DFT results

r²SCAN run on V2Ba6O11 in Pm finished: mean atomic volume = 16.8 A^3/atom
r2SCAN+U run on TiCuTlF7 in P2_1 finished: mean atomic volume = 14.0 A^3/atom
GGA-PBE run on AlNaGe in P4/nmm finished: mean atomic volume = 21.7 A^3/atom; vs observed: volume = 21.46 Å³/atom (diffraction)
GGA-PBE run on CsZr2F9 in P321 finished: mean atomic volume = 22.7 A^3/atom
HSEsol run on AgCs2IBr2 in Pnma finished: mean atomic volume = 40.0 A^3/atom
r²SCAN run on EuMn2As2 in P-3m1 finished: mean atomic volume = 22.2 A^3/atom
HSEsol run on CsTaS3 in P63/mmc finished: mean atomic volume = 27.1 A^3/atom
r2SCAN+U run on manganese(II) oxide in Cccm finished: mean atomic volume = 12.2 A^3/atom; vs observed: MnO (Fm-3m): volume = 10.98 Å³/atom (diffraction)
HSE run on SrSnN2 in R-3m finished: mean atomic volume = 14.2 A^3/atom
r²SCAN run on strontium molybdate in I4_1/amd finished: mean atomic volume = 16.8 A^3/atom; vs observed: SrMoO4 (I41/a): volume = 14.64 Å³/atom (298 K, diffraction)
GGA-PBE run on B2 HgCa finished: mean atomic volume = 27.4 A^3/atom
r²SCAN run on Be2LaB2 in I4/mmm finished: mean atomic volume = 12.1 A^3/atom
PBE0 run on potassium fluoroformate in Cm finished: mean atomic volume = 16.2 A^3/atom
r²SCAN run on TiMn2Si6 in C222, no spin finished: mean atomic volume = 12.0 A^3/atom
r²SCAN run on Rh3Si in Pnma finished: mean atomic volume = 13.3 A^3/atom
HSE run on thallium hexafluorogermanate in P-3m1 finished: mean atomic volume = 17.1 A^3/atom
r2SCAN+rVV10 run on Be2MnP2 in I-42d finished: mean atomic volume = 14.1 A^3/atom
r²SCAN run on PbFCl-type strontium chlorofluoride finished: mean atomic volume = 19.8 A^3/atom; vs observed: volume = 19.74 Å³/atom (diffraction)
r2SCAN+rVV10 run on tetragonal perovskite SnTiO3 finished: mean atomic volume = 12.9 A^3/atom
GGA-PBEsol run on Ga5CoLu in P4/mmm finished: mean atomic volume = 16.1 A^3/atom
GGA-PBE run on magnesium silicide in Cmmm finished: mean atomic volume = 19.0 A^3/atom; vs observed: Mg2Si (Fm-3m): volume = 21.22 Å³/atom (diffraction)
r2SCAN+rVV10 run on carbon monoxide in P2_13 finished: mean atomic volume = 20.1 A^3/atom
r²SCAN run on thorium silicate in I4_1/a finished: mean atomic volume = 12.1 A^3/atom; vs observed: ThSiO4 (I41/amd): volume = 13.45 Å³/atom (diffraction)
r²SCAN run on ThBiBaCsO6 in F-43m finished: mean atomic volume = 17.2 A^3/atom